Computed values

We ran SevenNet-0 (machine-learned potential) on orthorhombic potassium platinum oxide (K$_2$PtO$_2$) (space group Cmc2$_1$) and found that its formation energy from the elements is -1.08 eV atom⁻¹.

We ran r²SCAN on cubic intermetallic V$_2$Pd (space group Fd$\bar{3}$m) (remark: doubtful) and found that its dimensionless electron–phonon coupling λ$_{el}$-ph is 1.131 and its electron MFP at 300 K is 1.331 nm.

When orthorhombic intermetallic CuAl$_7$ (space group Cmmm) is calculated with r2SCAN+D3(BJ)+SOC, the DOS within ~0.2 eV of E$_F$ is 0.316 states/eV per atom.

As measured, AlNi (Pm-3m) has a volume of 11.96 Å³/atom (diffraction). We ran TM on rhombohedral intermetallic AlNi (space group R$\bar{3}$m) and found that its V/N is 12.1 Å³ per atom.